DFT results

HgMg2Zn2SeTe4 (Cm) / PET-OMAD-S (machine-learned potential) / atomic volume: 30 Å^3/atom
Magnéli phase V8O15 / PBEsol / atomic volume: 10 Å^3/atom; vs experiment: volume = 9.90 Å³/atom (diffraction)